Calculated properties

DFT-PBE predicts that Y4Ni16B3C (P-6m2) has a cell parameter a of 4.979 Å and a unit-cell parameter c of 13.79 Å.
DFT-PBEsol predicts that Ba2SrTi3O9 (P4mm) (+2.4% (001) biaxial strain) has a cell parameter a of 4.031 Å, a unit-cell parameter c of 11.70 Å, a density ρ of 5.676 g/cm³, an average nearest-neighbor distance of 2.121 Å, a shortest O–X distance (X in the first shell) of 1.861 Å and a longest O bond length in the first coordination shell of 2.017 Å.
DFT-PBEsol gives ordered Cd0.5Zn0.5F2 (Cmmm) a cell parameter a of 6.966 Å, a cell parameter along the b axis of 7.012 Å, a unit-cell parameter c of 3.304 Å, a density ρ of 5.223 g/cm³ and an average nearest-neighbor distance of 2.064 Å.
rev-vdW-DF2 predicts that Sc2Ge2Te5 (P-3m1) (+1% uniaxial strain along [1-100]) has a cell parameter a of 4.198 Å, a unit-cell parameter c of 17.01 Å, a density ρ of 5.617 g/cm³, an average nearest-neighbor distance of 2.918 Å, a shortest Te–X distance (X in the first shell) of 2.844 Å and a longest Te bond length in the first coordination shell of 3.080 Å.
DFT-PBEsol gives IrMn (P4/mmm) (remark: doubtful: the run may have ended in a false, metastable or unconverged electronic or spin state) a cell parameter a of 2.663 Å, a unit-cell parameter c of 3.573 Å, a density ρ of 16.20 g/cm³ and an average nearest-neighbor distance of 2.596 Å. Experiment gives it a = 2.726, c = 3.643 Å (diffraction).
DFT-PBE predicts that ZnSnCSe (I212121) (+0.75% uniaxial strain parallel to [010]) has a cell parameter a of 5.215 Å, a cell parameter along the b axis of 5.366 Å, a unit-cell parameter c of 11.40 Å, a density ρ of 5.729 g/cm³, an average nearest-neighbor distance of 2.236 Å and a shortest C–X distance (X in the first shell) of 2.061 Å.
DFT-PBEsol predicts that Sb2GaPAs2 (Immm) (at 2 GPa) has a cell parameter a of 3.893 Å, a cell parameter along the b axis of 5.569 Å, a unit-cell parameter c of 11.58 Å, a density ρ of 6.536 g/cm³, an average nearest-neighbor distance of 2.684 Å and an average distance from the Sb site to its 6 nearest neighbors of 2.787 Å.
DFT-PBE predicts that NaLiSbNbS6 (R3) (+4.5% uniaxial strain along [0001]) has a cell parameter a of 6.354 Å, a unit-cell parameter c of 22.73 Å, a density ρ of 2.739 g/cm³, an average nearest-neighbor distance of 2.498 Å, a shortest S–X distance (X in the first shell) of 2.361 Å and a longest S bond length in the first coordination shell of 3.081 Å.